Simulation summary

DFT-PBEsol run on orthorhombic vanadium disilicide in Pnma finished: atomic volume = 13.3 Å³ per atom [experiment: VSi2 (P6422): volume 12.82 Å³/atom (diffraction)]
DFT-PBEsol run on tetragonal CePtSi in I41md finished: near-Fermi-level density of states (DOS, window half-width ≈ 0.2 eV) = 1.681 states/eV per atom
DFT-r2SCAN run on orthorhombic CaIrAlSn in Cmc21, at 2 GPa finished: cell parameter a = 4.256 Å, lattice parameter b = 10.48 Å, lattice constant c = 7.279 Å, density = 7.736 g cm⁻³, mean distance to the closest neighbouring atom = 2.684 Å, average of the 10 shortest interatomic distances from the Al site = 2.951 Å
PET-OMat-S (machine-learned potential) run on trigonal YGaI in P-3m1 (remark: doubtful: it includes the strain energy of another functional's geometry) finished: ΔH_f = -1.12 eV/atom
DFT-PBEsol run on monoclinic ordered Ag2In0.5Ga2.5 in Cm finished: near-Fermi-level density of states (DOS, window half-width ≈ 0.2 eV) = 0.320 states/eV per atom
DFT-r2SCAN run on monoclinic ordered GaAsSe1.5Te1.5 in P2/m, +0.5% strain applied along the [010] axis finished: cell parameter a = 6.728 Å, lattice parameter b = 3.930 Å, lattice constant c = 10.06 Å, density = 5.808 g cm⁻³, mean distance to the closest neighbouring atom = 2.668 Å, min. Te–1NN distance = 2.710 Å
DFT-r2SCAN run on cubic V3Co in Pm-3n, (110) in-plane biaxial strain of +2%, no out-of-plane cell relaxation finished: near-Fermi-level density of states (DOS, window half-width ≈ 0.2 eV) = 0.680 states/eV per atom, average in-plane stress (tensile positive) = 9.612 GPa
MACE-MPA-0 (machine-learned potential) run on ScRhSn in Pnma finished: Voigt–Reuss–Hill shear modulus = 29.04 GPa, aggregate Young's modulus Y (VRH) = 79.87 GPa, Voigt-Reuss-Hill Poisson ratio ν_VRH = 0.375, v_L (polycrystal) = 4.406 km/s, polycrystalline shear wave velocity = 1.970 km/s, Debye temperature derived from elastic moduli = 244.9 K